{"compound": "fluorite-type cobalt disilicide", "space_group": "Fm-3m", "system": "under 3 GPa", "method": "PBE", "cell volume per atom [Å³ per atom]": 13, "experimental value": "CoSi2 (Fm-3m) at ambient pressure: volume 12.87 Å³/atom (diffraction)"}
{"compound": "rhombohedral Fe3SO6", "space_group": "R3", "method": "HSEsol", "max. atomic spin moment m_s [Bohr magnetons]": 4.017}
{"compound": "rutile stannic oxide", "space_group": "P42/mnm", "system": "-3% (001) biaxial strain", "method": "PW91", "cell volume per atom [Å³ per atom]": 12, "experimental value": "unstrained SnO2 (P42/mnm): volume 11.92 Å³/atom (diffraction)"}
{"compound": "tetragonal Co2NiSi6", "space_group": "I4/mmm", "method": "PBE", "density of states within about 0.2 eV of the Fermi energy [states/eV per atom]": 0.256}
{"compound": "monoclinic InGaN2", "space_group": "Cm", "method": "HSE06@PBE", "calculated bandgap [eV]": 1.3, "experimental value": "In0.5Ga0.5N (alloy, wurtzite, P63mc): band gap 1.75 eV (film, 295 K, optical absorption)"}
{"compound": "Sr2ZrRuO6", "space_group": "I4/m", "method": "optB88-vdW", "net spin moment [Bohr magnetons per atom]": 0.2}
{"compound": "cubic Ba2ZrTiO6", "space_group": "Fm-3m", "method": "rigid-ion Morse (force field)", "cell volume per atom [Å³ per atom]": 14}
{"compound": "trigonal MgCdZnO3", "space_group": "P3m1", "system": "-1% (0001) biaxial strain", "method": "PBE", "hole effective mass (harmonic mean over directions) [m0]": 1.050}
{"compound": "Rb4GaVF12", "space_group": "P-3m1", "system": "+3% uniaxial strain along [0001], other dimensions held", "method": "r²SCAN+D3(BJ)", "remark": "doubtful", "hole effective mass (harmonic mean over directions) [m0]": 6.459}
{"compound": "trigonal InAlN2", "space_group": "P3m1", "method": "PBEsol", "elastic tensor component C13 [GPa]": 100.2, "elastic tensor component C33 [GPa]": 318.1, "elastic tensor component C44 [GPa]": 60.28, "Voigt-Reuss-Hill Poisson ratio ν_VRH": 0.303, "Vickers hardness (empirical model) [GPa]": 11.06, "longitudinal sound velocity v_l (polycrystalline) [km/s]": 6.890}
{"compound": "tetragonal GaAl2PAs2", "space_group": "I-4m2", "system": "+1% (001) biaxial strain", "method": "PBE+D3(BJ)", "cell volume per atom [Å³ per atom]": 22}
{"compound": "trigonal La2YLuO6", "space_group": "P3m1", "system": "-1% (0001) biaxial strain", "method": "PBEsol", "out-of-plane strain ε_⊥ for the (0001) orientation [%]": 1.319}
{"compound": "MoN", "space_group": "I4/mmm", "method": "PET-OMAD-S (machine-learned potential)", "remark": "doubtful: it includes the strain energy of another functional's geometry", "ΔE relative to P63mc [meV per atom]": 280.4}
{"compound": "tetragonal AlBAs2", "space_group": "P-4m2", "method": "GW (G₀W₀@PBE)", "calculated bandgap [eV]": 1.3}
{"compound": "Al4As3Sb", "space_group": "R3m", "system": "at 2 GPa", "method": "r2SCAN", "calculated bandgap [eV]": 0.8}
{"compound": "hexagonal ScInO3", "space_group": "P63/mmc", "method": "MACE-MPA-0+D3(BJ) (machine-learned potential)", "E_f [eV per atom]": -2.6}